Calculated properties

BaY2ZnO5 (space group Pnma) by r²SCAN → lattice constant a 12.328 Å, lattice constant b 5.710 Å, lattice constant c 7.073 Å [experiment: a = 7.07, b = 12.337, c = 5.709 Å (orthorhombic green phase (BaY2CuO5 type), (Pbnm setting, x-ray powder Rietveld refinement, on the paper's own axes)]
CaC2-type strontium carbide by revPBE+D3 → lattice constant a 4.090 Å, lattice constant c 6.777 Å [experiment: a = 4.12, c = 6.72 Å (CaC2 type)]
wolframite indium tantalate by BEEF-vdW → lattice constant a 4.892 Å, lattice constant b 5.893 Å, lattice constant c 5.231 Å, cell angle β 91.35 degrees [experiment: a = 4.832 Å (powder XRD, on the paper's own axes)]
Tl4Nb2S11 (space group P-1) by GGA-PBEsol → lattice constant a 7.668 Å, lattice constant b 8.811 Å, lattice constant c 13.143 Å, cell angle α 72.95 degrees, cell angle β 88.91 degrees, cell angle γ 85.95 degrees
CsTmZnTe₃ (space group Cmcm, no. 63) by BLYP → lattice constant a 4.529 Å, lattice constant b 17.807 Å, lattice constant c 11.960 Å [experiment: a = 4.347, b = 16.712, c = 11.516 Å (153 K, diffraction, on the paper's own axes)]
Nb3Se5Cl7 (space group P21/m) by r²SCAN+D3 → lattice constant a 7.631 Å, lattice constant b 12.663 Å, lattice constant c 8.104 Å, cell angle β 106.83 degrees
Pb₄V₂O₄(Se₂O₅)(SeO₃)₄ (space group Fdd2, no. 43) by vdW-DF-cx → lattice constant a 12.269 Å, lattice constant b 24.658 Å, lattice constant c 12.941 Å [experiment: a = 12.215, b = 25.029 Å (single crystal, 296 K, single-crystal X-ray diffraction, on the paper's own axes)]
beryl (Be₃Al₂Si₆O₁₈) by vdW-DF-cx → lattice constant a 9.273 Å, lattice constant c 9.260 Å [experiment: a = 9.212, c = 9.236 Å (beryl)]
Zr5Pb3 (space group P63/mcm) by HSEsol → lattice constant a 8.522 Å, lattice constant c 5.790 Å [experiment: a = 8.529, c = 5.864 Å (D8_8)]
ZnSc2S4 (space group Fd-3m) by MS2 → lattice constant a 10.483 Å [experiment: a = 10.483 Å (spinel)]
PbCl2-type stannous chloride by GGA-PBE → lattice constant a 8.131 Å, lattice constant b 4.297 Å, lattice constant c 10.617 Å [experiment: a = 7.793, b = 4.43, c = 9.207 Å (diffraction, on the paper's own axes)]
stannite CZTSe by RPBE → lattice constant a 5.838 Å, lattice constant c 11.675 Å [experiment: a = 5.692 Å (polycrystal, powder X-ray diffraction)]